HSE predicts that BaCaF₂Br₂ (P4mm, No. 99) (same cell size and shape as BaSrF₂Br₂) has a computed Eg (direct) of 5.762 eV.
HSE predicts that Cd₃ZnSe₄ (R3m, No. 160) has a computed Eg (direct) of 1.583 eV.
PBEsol0 predicts that Ca2HfSnO6 (C2/m) (on the lattice of Sr2HfSnO6) has a computed Eg (direct) of 6.060 eV.
DSH predicts that rhombohedral potassium metaniobate (+1% uniaxial deformation along [11̄00]) (remark: doubtful: the cells may differ in a second way, such as a distortion that only some of them made, so their differences needn't come from the stated change) has a computed Eg (direct) of 5.539 eV.
HISS predicts that BaPb₂I₆ (R3̄m, No. 166) has a computed Eg (direct) of 3.264 eV.
HSE12s predicts that CaAg2Se2 (P-3m1) (on the lattice of SrAg2Se2) has a computed Eg (direct) of 1.535 eV.
GGA-PBEsol predicts that Cs₂LiYI₆ (Fm3̄m, No. 225) has a computed Eg (direct) of 2.901 eV.
SCAN gives GeSb2Se4 (R-3m) (-2.25% uniaxial strain along [0001]) (remark: doubtful: the gap is so narrow that the bands may be crossed or inverted) a computed Eg (direct) of 0.107 eV.
LDA gives Ge3Si11 (R3m) a computed Eg (direct) of 1.119 eV.
GW (G₀W₀@r2SCAN) gives W₂SnS₃Se₃ (Cm, No. 8) a computed Eg (direct) of 0.801 eV.
HSE predicts that ilmenite-type MgGeO3 (R-3) (+1% uniaxial strain along [0001], other dimensions held) has a computed Eg (direct) of 5.982 eV. Measurements on unstrained MgGeO3 (Pbca) find an optical gap of 5.68 eV (polycrystal, 295 K, diffuse reflectance).
HSE predicts that Cu₂MgSiSeTe₃ (Cm, No. 8) has a computed Eg (direct) of 1.654 eV and a mh* (harmonic average over directions) of 0.328 mₑ.
HISS predicts that ilmenite-type zinc metatitanate (R3̄, No. 148) has a computed Eg (direct) of 5.556 eV. When ZnTiO3 (R-3) is measured, the band gap is 3.1 eV.
HSE gives Hf₃TiRh₄As₄ (P4̄3m, No. 215) a computed Eg (direct) of 1.377 eV.
HSE gives Rb₂SeBr₄ (I4/mmm, No. 139) (-1% (110) biaxial strain) a computed Eg (direct) of 2.959 eV.
HSE predicts that Al6P5As (C222) (at 1 GPa) has a computed Eg (direct) of 2.213 eV.
GGA-PBEsol gives RaSrSeTe (R3m, No. 160) a computed Eg (direct) of 2.096 eV.
HISS gives In3GaSe3S (Cm) (+1.5% uniaxial strain along [001]) a computed Eg (direct) of 1.595 eV.
HSE predicts that trigonal dilithium hexafluorozirconate has a computed Eg (direct) of 9.232 eV.
DD-RSH-CAM predicts that ScAlO₂Cl₂ (Pmm2, No. 25) has a computed Eg (direct) of 7.472 eV.
HSEsol gives scandium orthoniobate (Cmc2₁, No. 36) (+2.4% (001) biaxial strain) a computed Eg (direct) of 4.258 eV, a total energy per atom referenced to zero strain of 12.95 meV atom⁻¹ and an average in-plane stress (tensile positive) of 6.851 GPa. Measurements on ScNbO4 (P2/c) find an optical gap of 4.8 eV (from a fit with excitons, not a Tauc plot, at room temperature, by diffuse reflectance, on a powder).
DD-PBE0+SOC gives tellurium(VI) oxide (Pnnm, No. 58) a computed Eg (direct) of 3.178 eV.
evGW0@r2SCAN predicts that carborundum (Imm2, No. 44) (+1.6% (100) biaxial strain) has a computed Eg (direct) of 2.463 eV. In the lab, unstrained SiC (cubic, F-43m) shows a smallest direct gap of 6.0 eV (300 K).
vdW-DF2 predicts that chalcopyrite magnesium silicon nitride (+1% (001) biaxial strain) has a computed Eg (direct) of 4.071 eV. Measurements on MgSiN2 (Pna21) find a smallest direct gap of 6.35 eV (film, optical transmittance).